Simulation summary

Formula; Space group; Case; Method; Remark; Result; experiment
L12 GaFe₃; -; -; DFT (LDA); -; mean atomic volume 11.2 Å³ per atom; volume 12.45 Å³/atom (diffraction)
W₄MoNbCN₅; Pm; -; r²SCAN-L; doubtful: it includes the strain energy of another functional's geometry; formation enthalpy -0.43 eV atom⁻¹; -
SrCaMo2O8; I-4; -; DFT (r2SCAN); -; median optical excitation energy 8.045 eV; -
hcp Sn; P6₃/mmc; -; DFT (r2SCAN); without LO-TO splitting; highest phonon wavenumber at q = 0 (without LO–TO splitting) 90 1/cm; Sn (beta-Sn, body-centred tetragonal, I41/amd): highest zone-centre phonon 125.1 cm⁻¹ (300 K, Raman scattering)
HfSc₂Mg₂; I4/mmm; -; DFT (r2SCAN); -; "density 4.554 g/cc; average nearest-neighbor distance 3.134 angstrom; cell length a 3.233 angstrom; cell length c 22.11 angstrom; ⟨d⟩ from the Hf site to its 12 NNs 3.184 angstrom"; -
In₂La₆C; Fm-3m; under 3 GPa pressure; DFT (r2SCAN); -; mean atomic volume 28.6 Å³ per atom; -
PtTlF₃; Pm-3m; -; MACE-MPA-0 (machine-learned potential); without LO-TO splitting; highest phonon wavenumber at q = 0 (without LO–TO splitting) 428 1/cm; -
Co2Al2Cu3; I4mm; -; PBEsol+DMFT; -; "long-time d-shell moment in the paramagnet (maximum over sites) 1.141 μB; largest equal-time local magnetic moment of any d shell 1.670 μB; quasiparticle mass enhancement 2.888"; -
Pd₂Ge; P4/nmm; -; hybrid DFT (HSE06); -; average DOS within approximately ±0.2 eV of the Fermi level 0.143 states/eV per atom; -
Al₄Co₄TaTi₃; Pmm2; -; DFT (PBEsol); -; mean atomic volume 13.5 Å³ per atom; -
MgC2; P42/mnm; +1.6% biaxial strain in the (001) plane, other dimensions held; PET-OMAD-S (machine-learned potential); -; "E_strain 4.958 meV per atom; average in-plane stress (σxx + σyy)/2 (tensile > 0) 3.751 GPa"; -
Cs₂TeI₆; Fm-3m; -; r²SCAN+D3(BJ)-ATM; -; formation enthalpy -1.20 eV atom⁻¹; -
K₂SiS₃; C2/m; -; BLYP; doubtful: it includes the strain energy of another functional's geometry; formation enthalpy -1.17 eV atom⁻¹; -
Al₃Ga₂N₅; C2/m; -; DFT (PBEsol); -; formation enthalpy -0.88 eV atom⁻¹; -
Au2Pb5; R-3m; at 1.5 GPa; DFT (PBEsol); -; average DOS within approximately ±0.2 eV of the Fermi level 0.509 states/eV per atom; -
Pd₂Rb₃CsH₈; P-4; under 4 GPa pressure; HSEsol; -; calculated minimum direct band gap 4.252 eV; -
Ga₂ScN₃; Amm2; constrained to the ScAl₂N₃ lattice; hybrid DFT (HSE06); -; calculated minimum direct band gap 2.545 eV; -
AlCuMg₂Te₄; I-42m; -; vdW-DF; -; "elastic modulus C13 29.90 GPa; elastic modulus C33 52.60 GPa; elastic modulus C44 22.73 GPa; Poisson's ratio (Hill) 0.307; longitudinal sound speed in the polycrystalline material 3.719 km s⁻¹; transverse sound velocity vt of the polycrystalline aggregate 1.963 km s⁻¹"; -
BiGaNa; C2/m; strained +2.4% in shear between [100] and [010]; DFT (r2SCAN); doubtful: the cell may not be fully relaxed; "average nearest-neighbor distance 2.822 angstrom; smallest first-neighbour distance of bismuth 2.821 angstrom; largest Bi–ligand distance in the first coordination shell 3.277 angstrom"; -
PdBaP; P6₃/mmc; -; vdW-DF-cx; -; formation enthalpy -1.04 eV atom⁻¹; -
Sn₄CuAu₂; C2/m; -; DFT (r2SCAN); -; calculated bandgap 0.00 eV; -
OsSrF₆; R-3; -; SevenNet-l3i5 (machine-learned potential); -; formation enthalpy -2.57 eV atom⁻¹; -
Sn₄InCa; Immm; -; MACE-MPA-0 (machine-learned potential); doubtful: it relaxed to a cell whose proportions differ from the given one's by over 8%; mean atomic volume 28.3 Å³ per atom; -
GaFe; Pm-3m; constrained to the AgGa lattice; DFT (LDA); -; net magnetic moment μ 1.16 Bohr magnetons per atom; -
UPAs; P4/nmm; -; DFT (PBEsol); -; calculated bandgap 0.00 eV; -
AlGaAs₂; P3m1; constrained to the GaAlP₂ lattice; DFT (PBEsol); without LO-TO splitting; highest phonon wavenumber at q = 0 (without LO–TO splitting) 425 1/cm; -
Cd4BeSTe4; R3m; -; hybrid DFT (HSE06); -; mean atomic volume 30.6 Å³ per atom; -
MnVZr₂Ge₂; P-4m2; -; DFT (LDA); without LO-TO splitting; highest phonon wavenumber at q = 0 (without LO–TO splitting) 335 1/cm; -
NiRh₂Se₆; C2/m; -; hybrid DFT (HSE06); -; calculated bandgap 0.00 eV; -
Ir₂Co₃PtFe₂; Pmmm; -; DFT (PBEsol); -; "density 14.95 g/cc; average nearest-neighbor distance 2.532 angstrom; cell length a 3.667 angstrom; b-axis lattice constant 3.701 angstrom; cell length c 7.106 angstrom; ⟨d⟩ from the Co site to its 12 NNs 2.566 angstrom"; -
SrHOI; C2/m; -; SevenNet-l3i5 (machine-learned potential); -; "GH 6.23 GPa; E_Hill 17.00 GPa; Poisson's ratio (Hill) 0.364; longitudinal sound speed in the polycrystalline material 2.735 km s⁻¹; transverse sound velocity vt of the polycrystalline aggregate 1.265 km s⁻¹; Debye temperature from elastic constants 145.7 K"; -
CuRh₈; I4/mmm; -; AM05; -; average DOS within approximately ±0.2 eV of the Fermi level 1.703 states/eV per atom; -